DFT results

PBEsol gives AlPd in Pm-3m (on the lattice of PdCu) a compression modulus of 242 GPa. r2SCAN+rVV10 gives ordered Zr0.5Hf0.5O2 in I-4m2 a compression modulus of 197 GPa. LAK gives alpha-aluminum a compression modulus of 96 GPa. Experimentally, Al (Fm-3m) has a bulk modulus of 75 GPa (293 K). PET-OMAD-S (machine-learned potential) gives Al2CdAg5 in Pmm2 a compression modulus of 103 GPa. GFN1-xTB (tight binding) predicts that rock-salt GaAs in Fm-3m has a compression modulus of 68 GPa. Experimentally, GaAs (F-43m) has a bulk modulus of 75.3 GPa (293 K). rev-vdW-DF2 predicts that ordered Ta0.5Nb0.5W in F-43m has a compression modulus of 248 GPa. PBEsol gives TiThB4 in Cmmm a compression modulus of 211 GPa. CHGNet 0.3.0 (machine-learned potential) predicts that FeRuBi2O6 in R3 has a compression modulus of 73 GPa. PET-OMat-S+D3(BJ) (machine-learned potential) predicts that AlYN2 in P3m1 has a compression modulus of 125 GPa. MACE-MPA-0 (machine-learned potential) gives NbTi5O10 in Amm2 a compression modulus of 141 GPa. PBEsol gives Pb6S5Se in P-3m1 a compression modulus of 59 GPa. PBEsol gives fcc copper a compression modulus of 177 GPa. Experiment gives Cu (Fm-3m) a bulk modulus of 140 GPa (fcc). PET-OMAD-S (machine-learned potential) predicts that Pt5Te4 in P21/c has a compression modulus of 127 GPa. SevenNet-l3i5 (machine-learned potential) predicts that GaAlY6N8 in C2/m has a compression modulus of 174 GPa. PBE gives rock-salt LaN in Fm-3m a compression modulus of 122 GPa. Measurements on it find a bulk modulus of 135.5 GPa (powder, high-pressure XRD). r2SCAN gives tetragonal lanthanum oxychloride in P4/nmm a compression modulus of 76 GPa.